Simulation summary

With HSE06 hybrid DFT, we obtain for tellurium (P3_121) (shear strain of +1.5% between the [0001] and [1-100] directions) (remark: without LO-TO splitting) a highest-frequency Γ mode without LO–TO splitting of 158 cm^-1. Experiment gives unstrained Te (trigonal, P3121) a highest zone-centre phonon of 140 cm⁻¹ (300 K, Raman scattering).
Calculations on NiTaP2 (P6_3/mmc) with DFT (PBEsol) (remark: without LO-TO splitting) yield a highest-frequency Γ mode without LO–TO splitting of 368 cm^-1.